Computed values

ordered W0.5Mo0.5N2 (P6_3/mmc)
functional: r2SCAN meta-GGA
energy of formation: -0.2 eV/atom

BiS2 (Cmc21)
functional: r2SCAN+rVV10
energy of formation: -0.4 eV/atom

pyrochlore Ti2Y2O7
functional: r2SCAN meta-GGA
energy of formation: -3.6 eV/atom
expt.: formation enthalpy -3870 kJ/mol, or -3.65 eV/atom (powder, 298.15 K, oxide melt solution calorimetry)

Bi2Ba6O11 (P1)
functional: r2SCAN meta-GGA
energy of formation: -2.3 eV/atom

Pd2C (Pnnm)
functional: r2SCAN meta-GGA
energy of formation: 0.4 eV/atom

VTiO4 (C2/m)
functional: r2SCAN+U
energy of formation: -2.9 eV/atom

V3Mn2Mg7O12 (P-1)
functional: r2SCAN+U
energy of formation: -2.6 eV/atom

NiRh2Sb3 (P-6m2)
functional: r2SCAN+rVV10
energy of formation: -0.2 eV/atom

LiPtSn2 (P-3m1), no spin
functional: r2SCAN meta-GGA
energy of formation: -0.4 eV/atom

V2RuO7 (Cmcm)
functional: r2SCAN+rVV10
energy of formation: -2.1 eV/atom

ZnS (P6_422)
functional: r2SCAN meta-GGA
energy of formation: -0.8 eV/atom
expt.: ZnS (phase not stated): formation enthalpy -202.9 kJ/mol, or -1.051 eV/atom (298 K)

Co2Ni3In (Cm)
functional: r2SCAN meta-GGA
energy of formation: 0.0 eV/atom

hexagonal Cu3P, spin-unpolarized
functional: r2SCAN+rVV10
energy of formation: 0.0 eV/atom
expt.: Cu3P (P63cm): formation enthalpy -151.5 kJ/mol (298 K)

GeS2 (I-4)
functional: HSE06 hybrid DFT
energy of formation: -0.4 eV/atom
expt.: GeS2 (phase not stated): formation enthalpy -125.4 kJ/mol (298 K)

Ru7Mo (P-6m2)
functional: r2SCAN meta-GGA
energy of formation: 0.0 eV/atom

Mn2MgNa2P2H2 (Cmce)
functional: r2SCAN meta-GGA
energy of formation: -0.6 eV/atom

PdNi2Fe2As4 (P2_1/m)
functional: r2SCAN+rVV10
energy of formation: -0.2 eV/atom

ordered Hg0.4Zn0.6O (Pc)
functional: r2SCAN+rVV10
energy of formation: -1.2 eV/atom

Cr4Sb2P3 (P21/m)
functional: r2SCAN+rVV10
energy of formation: -0.3 eV/atom

MgCN2 (R-3m)
functional: r2SCANh
energy of formation: -0.8 eV/atom
expt.: formation enthalpy -61 kcal/mol (298 K)

PtTi3P2 (P-6m2)
functional: r2SCAN+rVV10
energy of formation: -1.0 eV/atom

MoTi3 (R-3m)
functional: r2SCAN meta-GGA
energy of formation: 0.0 eV/atom

Y2Sr2O5 (P2_1/m)
functional: r2SCAN meta-GGA
energy of formation: -3.4 eV/atom

MoGe3P5 (P21/m)
functional: r2SCAN+rVV10
energy of formation: -0.1 eV/atom